Calculated properties

formula; space group; system; method; calculated direct band gap [eV]; experiment
ordered Mg0.5Zn0.5Cl2; -; two-dimensional structure; GGA-PBE; 4.959; -
ordered Cd0.5Zn0.5Te; P3m1, #156; -; HSE06@PBE; 1.652; -
AlInS3; P63/mmc, #194; uniaxially strained by +1% along [11-20]; r²SCAN; 1.816; -
ZrPbO3; I4/m, #87; -; r2SCANh; 3.514; -
wurtzite ZnTe; P63mc; +3% biaxial strain in the (0001) plane; GGA-PBEsol; 1.025; ZnTe (P63mc): band gap = 2.3 eV (nanostructure, micro-photoluminescence of single nanowires at room temperature)
Janus SnSSe; P3m1, #156; biaxial ε_∥ = -0.8%, (0001) plane; HSE06@PBE; 2.079; -
orthorhombic ZnSiN2; Pna21, #33; +1% biaxial strain parallel to (001), zero out-of-plane strain; PBE0@PBE; 5.777; -
ordered Sc0.75Al0.25N; R-3m, #166; uniaxially strained by -1% along [11-20]; GGA-PBE; 1.406; -